Simulation summary

revPBE predicts that CrB-type PrNi has an enthalpy of formation of -0.29 eV per atom. In the lab, it shows a formation enthalpy of -56.19 kJ/mol (powder, high-temperature direct synthesis calorimetry).
optB88-vdW predicts that Cs2 Ge3 Mg1 Se8 in #19 has a calculated smallest valence-to-conduction band separation at the same k-point of 1.25 eV. In the lab, Cs2 Ge3 Mg1 Se8 (P212121) shows a band gap of 2.04 eV (orthorhombic).
vdW-DF2 gives Ge3 Nb5 in #140 an enthalpy of formation of -0.24 eV per atom.
LAK predicts that rock-salt SrO in #225 has a νTO(Γ) of 228 cm^-1. Measurements on SrO (Fm-3m) find a zone-centre TO phonon of 227 cm⁻¹.